Computed values

r2SCAN gives ScTi₂MnO₆ (R3) a net magnetization of 0.60 μB/atom. EAM (force field) predicts that FeNi₂Au (R3̄m) has an elastic stiffness coefficient c44 of 37.31 GPa, a Poisson's ratio νH in the Hill approximation of 0.378, a polycrystalline P-wave velocity of 3.886 km s⁻¹, a speed of sound (shear waves, polycrystal) of 1.720 km s⁻¹ and a ΘD (elastic) of 246.2 K. PBEsol gives Al₃B₄Sb₅As₂ (Imm2) a formation energy per atom of 0.26 eV/atom. PET-OMat-S (machine-learned potential) gives Ti4MnCu (P4/mmm) a polycrystalline shear modulus in the Voigt-Reuss-Hill approximation of 37.12 GPa, a Young's modulus (Voigt–Reuss–Hill average) of 101.5 GPa, an elastic stiffness coefficient c11 of 215.3 GPa, an elastic stiffness coefficient c12 of 84.28 GPa, an elastic stiffness coefficient c13 of 100.4 GPa and an elastic stiffness coefficient c33 of 152.7 GPa. r2SCAN predicts that VPd6In (P4/mmm) (at 10 GPa) has a relative change in volume ΔV/V0 of -4.960 %. PBEsol gives MgB₂Te₄ (I4/m) an elastic stiffness coefficient c44 of 8.79 GPa, a Poisson's ratio νH in the Hill approximation of 0.266, a polycrystalline P-wave velocity of 3.046 km s⁻¹, a speed of sound (shear waves, polycrystal) of 1.722 km s⁻¹ and a ΘD (elastic) of 194.6 K. rVV10 predicts that CO₂ (carbon dioxide) (R3̄c) (external pressure of 1 GPa) has a median optical transition energy of 8.918 eV. PBEsol gives NaAg₃TiTe₄ (P4̄3m) a volume of 30.4 Å3/atom. MEAM (force field) predicts that Mn3FeCo4 (P4/mmm) has a polycrystalline shear modulus in the Voigt-Reuss-Hill approximation of 41.59 GPa, a Young's modulus (Voigt–Reuss–Hill average) of 116.0 GPa, an elastic stiffness coefficient c11 of 194.2 GPa, an elastic stiffness coefficient c12 of 186.6 GPa, an elastic stiffness coefficient c13 of 172.0 GPa and an elastic stiffness coefficient c33 of 213.2 GPa. SOGGA predicts that HgIn₄As₄Te (R3m) has a volume of 29.1 Å3/atom. r2SCAN gives Sc₆WO₁₂ (R3̄) (external pressure of 3 GPa) a volume of 11.2 Å3/atom. As measured, Sc6WO12 (R-3) at ambient pressure has a volume of 11.66 Å³/atom (diffraction). HSE06 predicts that HfTiGe₂O₈ (I4̄) (+1.6% biaxial strain parallel to (001)) has a threshold energy for strong absorption (10 per micrometer) of 4.239 eV, a 589 nm reflectivity of 13.93 %, a n at 589 nm of 2.191, an optical constant k at λ = 589 nm of 0.000, a n at 193 nm of 2.473 and an optical constant k at λ = 193 nm of 0.901. rMS-RPBEl gives MnMo3Ga4 (P4/mmm) (remark: not the ground state) a density of states within about 0.2 eV of the Fermi energy of 0.748 states/eV per atom, a near-EF spin polarization of -5.84 % and a largest atomic spin magnetic moment of 3.316 μ_B. MACE-MPA-0 (machine-learned potential) gives In₃SiCP₂N (Pm) a formation energy per atom of 0.11 eV/atom. PBEsol predicts that ScGaInAlN₄ (Pm) has a theoretical smallest direct gap of 1.681 eV. r2SCAN gives In₂Ga₂SeTe₃ (R3m) (-2.4% biaxial strain parallel to (0001)) an εzz (z normal to the (0001) plane) of 1.972 %. PET-OMat-S (machine-learned potential) predicts that Ni₃Zn₂Sn (P3̄m1) has a polycrystalline shear modulus in the Voigt-Reuss-Hill approximation of 27.05 GPa, a Young's modulus (Voigt–Reuss–Hill average) of 76.08 GPa, an elastic stiffness coefficient c11 of 211.9 GPa, an elastic stiffness coefficient c12 of 106.9 GPa, an elastic stiffness coefficient c13 of 90.98 GPa and an elastic stiffness coefficient c33 of 218.4 GPa. AK13 gives SnGeS₂Se₂ (Cm) (+2% biaxial strain in (100), no Poisson relaxation) (remark: doubtful) an orientationally averaged effective hole mass (harmonic average) of 0.860 m_e. HSE06 predicts that magnesium metasilicate post-perovskite (external pressure of 3 GPa) has a theoretical smallest direct gap of 7.277 eV and a median optical transition energy of 15.92 eV. In the lab, MgSiO3 (enstatite, Pbca) at ambient pressure shows a band gap of 8.8 eV (300 K, normal-incidence specular reflectance). r2SCAN gives MgZrZn (P4/nmm) a volume of 19.5 Å3/atom. r2SCAN+D4 gives C₆H₈Br₄Hg₂N₂ (P1̄) an electron band mass of 1.47 m_e. HSE06 predicts that Ru₂Ni₃Al₃Si₂ (Amm2) (+3% biaxial strain parallel to (001)) has a density of states within about 0.2 eV of the Fermi energy of 0.202 states/eV per atom, an elastic strain energy of 25.41 meV/atom and a half-trace of the in-plane stress tensor (compression negative) of 10.63 GPa. vdW-DF3-opt2 gives Zr₃Ti₃Ta₂N₂ (Fmmm) a density of states within about 0.2 eV of the Fermi energy of 0.771 states/eV per atom. PBEsol predicts that ScHf₂Fe₉ (R3̄m) has a net magnetization of 1.13 μB/atom.